DFT results

Calculations on ordered Rb0.2K0.8At (No. 71) with r2SCAN+rVV10 yield a calculated minimum direct energy gap of 3.55 eV, a calculated band gap including spin-orbit coupling of 2.70 eV and a calculated minimum direct band gap with spin-orbit coupling of 2.70 eV.

Calculations on Cs2CuScI6 (No. 225) with HSE06 yield a calculated minimum direct energy gap of 2.99 eV, a calculated band gap including spin-orbit coupling of 2.58 eV and a calculated minimum direct band gap with spin-orbit coupling of 2.91 eV.

Calculations on Ce2PuO6 (No. 164) with HSE06 yield a calculated minimum direct energy gap of 2.68 eV.

When CsI (Pm-3m) is measured, the band gap is 6.14 eV (9 K, three-photon spectroscopy) and the band gap is 6.2 eV. With HSE06, we obtain for CsCl-type cesium iodide a calculated minimum direct energy gap of 5.05 eV, a calculated band gap including spin-orbit coupling of 4.69 eV and a calculated minimum direct band gap with spin-orbit coupling of 4.69 eV.

Calculations on Rb2PtBr3Cl (No. 38) with HSE06 yield a calculated minimum direct energy gap of 2.98 eV, a calculated band gap including spin-orbit coupling of 2.75 eV and a calculated minimum direct band gap with spin-orbit coupling of 2.75 eV.

Calculations on FrMnF3 (No. 166) with HSE06 yield a calculated minimum direct energy gap of 4.86 eV and a calculated band gap including spin-orbit coupling of 4.86 eV.

With HSE06, we obtain for AgTeF5 (No. 15) a calculated minimum direct energy gap of 2.41 eV, a calculated band gap including spin-orbit coupling of 2.31 eV and a calculated minimum direct band gap with spin-orbit coupling of 2.31 eV.

With r2SCAN+rVV10, we obtain for C2H8Mn2N2Se2 (No. 61) a calculated minimum direct energy gap of 2.65 eV.

With HSE06, we obtain for RbTlAl2Br8 (No. 148) a calculated minimum direct energy gap of 5.19 eV, a calculated band gap including spin-orbit coupling of 4.74 eV and a calculated minimum direct band gap with spin-orbit coupling of 4.88 eV.

Calculations on Ca2MnTaO6 (P21/c) with r2SCAN+U yield a calculated minimum direct energy gap of 1.01 eV and a calculated band gap including spin-orbit coupling of 0.51 eV.

With HSE06, we obtain for CaMg2WO6 (No. 146) a calculated minimum direct energy gap of 4.95 eV, a calculated band gap including spin-orbit coupling of 4.77 eV and a calculated minimum direct band gap with spin-orbit coupling of 4.81 eV.

With HSE06, we obtain for Ca2YWO6 (No. 14) a calculated minimum direct energy gap of 1.36 eV.

Calculations on PuHfO3 (Pnma) with HSE06 yield a calculated minimum direct energy gap of 1.30 eV.

Calculations on CuGe2As3 (Cc) with HSE06 yield a calculated minimum direct energy gap of 0.11 eV and a calculated band gap including spin-orbit coupling of 0.00 eV.

With HSE06, we obtain for Cd2ZnS3 (Imm2) a calculated minimum direct energy gap of 2.37 eV and a calculated band gap including spin-orbit coupling of 2.36 eV.

With HSE06, we obtain for NaInP2S6 (No. 43) a calculated minimum direct energy gap of 3.46 eV and a calculated band gap including spin-orbit coupling of 3.33 eV.